{"formula": "rhombohedral Sn₄Ti₆Hf", "sg": "R-3m, No. 166", "xc": "DFT (PBEsol)", "E_form [eV per atom]": -0.4}
{"formula": "hexagonal CoTi₆Sb₂", "sg": "P-62m, No. 189", "case": "neutral missing antimony atom, 27-atom simulation cell", "xc": "MS1", "N(E) within ~0.4 eV of E_F [states/eV per atom]": 1.116}
{"formula": "orthorhombic GeO₂", "sg": "Pna2₁, No. 33", "xc": "hybrid DFT (HSE06)", "computed largest eigenvalue gap in the neighborhood of the Fermi level [eV]": 5.658, "computed energy separation between the highest filled and lowest empty states [eV]": 5.658, "lab value": "GeO2 (rutile, P42/mnm): band gap 4.68 eV (10 K, optical absorption)"}
{"formula": "Cu2C3S3", "sg": "P-1", "case": "Mg substituting for S (site 1 of 3), 1 in 12", "xc": "hybrid DFT (HSE06)", "N(E) within ~0.4 eV of E_F [states/eV per atom]": 0.108}